compound & space group & case & theory & result & experiment \\
\hline
dhcp Al & P63/mmc & +0.75% biaxial strain in the (0001) plane & DFT (PBEsol) & average volume per atom 16.4 Å³ per atom & unstrained Al (Fm-3m): volume 16.60 Å³/atom (diffraction) \\
La$_{2}$NaSe$_{3}$ & P-3m1 & - & SevenNet-0 (machine-learned potential) & ΔH$_{f}$ -1.86 eV per atom & - \\